Simulation summary

formula, symmetry, case, theory, remark, result, lab value
Y3CuZn2, P4/mmm, "(101) surface, 9.9 Å film", r²SCAN, -, average nearest-neighbor distance 2.920 Å; slab thickness d between the centres of the outermost atoms 9.060 Å; shortest interatomic distance d_min 2.783 Å, -
Ba₂Au₅Ag₅, Pmmm, "V_Ag⁰ (next to 3 Ag and 5 Au), 24-atom cell, μ_i = μ_i(pure element)", r²SCAN+SOC, doubtful: it includes the strain energy of another functional's geometry, energy of formation 0.74 eV, -
Au₂AgInSb, P3m1, "Ag_Sb⁰, 30-atom cell, μ_i = μ_i(pure element)", OFR2, doubtful: it includes the strain energy of another functional's geometry, energy of formation 0.31 eV, -
FeAs₄, C2/m, "S_As (next to 3 As and 1 Fe), on 1 of 24 sublattice sites", SevenNet-l3i5 (machine-learned potential), -, substitution energy E_sub 0.11 eV, -
NbOCl₂Br, C2, "S_Br, on 1 of 6 sublattice sites", DD-r²SCANH, -, computed ε(lowest unoccupied) − ε(highest occupied) 2.851 eV; total spin magnetic moment of the cell 1 μ_B; maximum site-projected spin moment 0.676 μ_B, -
NiCu₂Al₂, -, "slab cut parallel to the (0001) plane, film thickness ~10 Å, plane indexed on the ordered lattice, Mn replacing the outermost Al atoms", r²SCAN, -, work function Φ 4.27 eV, -
Ca₃LaSn₁₂, P4/mmm, "V_Sn⁰ (site 3 of 5), 32 atoms per supercell", LDA, doubtful, N(E) within ~0.4 eV of E_F 0.481 states/eV per atom, -
Co₈Ge₅Si₃, R3, "Si_Ge⁰ (site 3 of 3), 32-atom cell, μ_i = μ_i(pure element)", LDA, doubtful: it includes the strain energy of another functional's geometry, energy of formation -0.71 eV, -
Ru₄Pt₃ (1 1 0), I4/mmm, 9.5 Å thick layer, LDA, doubtful: it includes the strain energy of another functional's geometry, surface energy σ 3.38 J m-2, -
InAlCl₆, C2, -, MACE-MPA-0+D3(BJ) (machine-learned potential), -, volume per atom 25.0 Å³ per atom, -
Ba₂LaRuO₆, R3̄, "Ti_La, on 1 of 4 sublattice sites", AM05, not the ground state, total spin magnetic moment of the cell 11 μ_B; maximum site-projected spin moment 1.854 μ_B, -
Ni2MnIn, Fm-3m, -, GGA-PBEsol, -, a 5.959 Å, a = 6.068 Å
Y2Sc2CSn2, I4/mmm, "(001) surface, 15.5 Å film", HSE06, "doubtful: the run may have ended in a false, metastable or unconverged electronic or spin state", electron affinity 3.01 eV, -
WFe₃, Pm3̄m, -, LDA, -, N(E) within ~0.2 eV of E_F 1.364 states/eV per atom; ⟨v_F⟩ 2.794 10⁵ m/s; maximum site-projected spin moment 0.000 μ_B; spin polarization near the Fermi level -33.35 %, -
Ca₂SnGeTe₄, P2/m, "Ga_Sn, on 1 of 4 sublattice sites", optB88-vdW, doubtful: it includes the strain energy of another functional's geometry, substitution energy E_sub 0.60 eV, -
Cs₃KNiO₄, Cm, -, HSE06, -, total magnetic moment per atom 0.22 Bohr magnetons per atom, -
TiRuP, P31m, -, r²SCAN, -, N(E) within ~0.4 eV of E_F 0.609 states/eV per atom, -
Y₃Cu₂In₃, P31m, "Cu_In⁰, 24 atoms per supercell", HSE06, -, N(E) within ~0.4 eV of E_F 0.533 states/eV per atom, -
KGeVCl₆, P312, "Clᵢ⁰, 27 atoms per supercell", TASK, -, computed width of the largest electronic gap close to E_F 1.312 eV; computed ε(lowest unoccupied) − ε(highest occupied) 0.427 eV, -
B20 PtAl (0 0 1), P2₁3, 7.3 Å thick layer, vdW-DF2, -, N(E) within ~0.2 eV of E_F 0.345 states/eV per atom, -
ZrIrPdAl (1 1 0), F4̄3m, 9.0 Å thick layer, HSE06, doubtful: it includes the strain energy of another functional's geometry, surface energy σ 1.58 J m-2, -
ZrSe2, C2/m, "Cl substituting for Se, 1 in 24", r²SCAN+D3(BJ), -, a 6.539 Å; cell parameter along the b axis 3.779 Å; c lattice constant 6.657 Å; average distance from the dopant site to its 3 nearest neighbors 2.731 Å; relative change in mean atomic volume -1.261 %, -
RhPdCu₆, P4/mmm, "V_Cu⁰ (next to 8 Cu and 4 Rh), 32 atoms per supercell", r²SCAN, -, N(E) within ~0.4 eV of E_F 0.672 states/eV per atom, -
NbW₂CrN₂, P4mm, -, GGA-PBEsol, -, total magnetic moment per atom 0.26 Bohr magnetons per atom, -
Hf₄InSn, P4/mcc, -, r²SCAN, -, volume per atom 22.2 Å³ per atom, -
Mn₃Fe₂Co, Cmm2, -, r²SCAN, doubtful: it relaxed to a cell whose proportions differ from the given one's by over 8%, N(E) within ~0.2 eV of E_F 0.753 states/eV per atom; spin polarization near the Fermi level -60.96 %; maximum site-projected spin moment 3.723 μ_B, -
BeCu, Pm-3m, "(110) surface, 3.8 Å film", GGA-PBEsol, -, surface energy σ 2.00 J m-2, -
MgAu₆Zn₅, Immm, -, HISS, -, computed bandgap 0.00 eV, -
Sn₄Ge₃Si₃, Cm, -, HSE06, "doubtful: the average over energy may be far from the value at the Fermi level itself, and can even change the other way", N(E) within ~0.4 eV of E_F 0.094 states/eV per atom, -
LaAg₂Sn₂, I4/mmm, -, r²SCAN, -, ΔH_f -0.48 eV per atom, -
Zr₃MoHf₂Ta₂C₄N₄, C2/m, -, r²SCAN, -, "mass density 10.60 g cm⁻³; average nearest-neighbor distance 2.239 Å; a 10.64 Å; cell parameter along the b axis 3.190 Å; c lattice constant 11.15 Å; ∠(a, c) of the conventional cell 99.38 °", -
CsMgTlTe₂ (0 1 0), C2/m, 4.7 Å thick layer, GGA-PBEsol, -, electron affinity 1.80 eV, -